Simulation summary

1. Zn<sub>2</sub>MoO<sub>4</sub>(SeO<sub>3</sub>) in P2<sub>1</sub>: optB86b-vdW calculated E<sub>g</sub> 3.63 eV
2. Cs3Sb2Br9 in P-3m1, on the r2SCAN+rVV10 structure: r2SCAN0 calculated E<sub>g</sub> 3.15 eV; vs experimental value: optical gap = 2.3 eV (powder)
3. Pb<sub>7</sub>Bi<sub>4</sub>Se<sub>13</sub> in C2/m, using the r2SCAN-rVV10 relaxed structure: G0W0@r2SCAN, plus r2SCAN's shift by spin-orbit coupling calculated E<sub>g</sub> 0.39 eV; vs experimental value: band gap = 0.29 eV (monoclinic)
4. monoclinic LaPO<sub>4</sub>: HSE06+D3 calculated E<sub>g</sub> 7.64 eV; vs experimental value: band gap = 8.7 eV
5. CdI2-type HfTe<sub>2</sub>: AM05 calculated E<sub>g</sub> 0.00 eV
6. CsCl-type CsI in Pm-3m, on the r2SCAN+rVV10 structure: B3LYP calculated E<sub>g</sub> 5.36 eV; vs experimental value: band gap = 6.4 eV (host lattice of activated phosphor)
7. La2O2(SO4) in C2/c: HSEsol calculated E<sub>g</sub> 6.78 eV; vs experimental value: band gap = 5.3 eV (monoclinic)
8. α-CuSCN: DFT-LDA calculated E<sub>g</sub> 2.13 eV; vs experimental value: CuSCN (phase not stated): band gap = 3.5 eV
9. vacancy-ordered double perovskite Cs<sub>2</sub>TeBr<sub>6</sub> in Fm-3m: HSE calculated E<sub>g</sub> 2.86 eV; vs experimental value: optical gap = 1.9 eV (powder, absorption edge)
10. BaZnOS in Cmcm, at the r2SCAN geometry: G0W0@r2SCAN calculated E<sub>g</sub> 3.98 eV; vs experimental value: optical gap = 3.9 eV (give or take 0.3, at an unstated temperature, by diffuse-reflectance spectroscopy)
11. ZrSe<sub>3</sub> in P2<sub>1</sub>/m, using the r2SCAN-rVV10 relaxed structure: CAM-B3LYP calculated E<sub>g</sub> 3.66 eV; vs experimental value: optical gap = 1.25 eV (ZrSe3 type)
12. Pb2V2O5(SeO3)2 in P-1, on the r2SCAN structure: PBEsol-1/2 calculated E<sub>g</sub> 2.50 eV; vs experimental value: Pb2V2O5(SeO3)2 (triclinic): band gap = 2.39 eV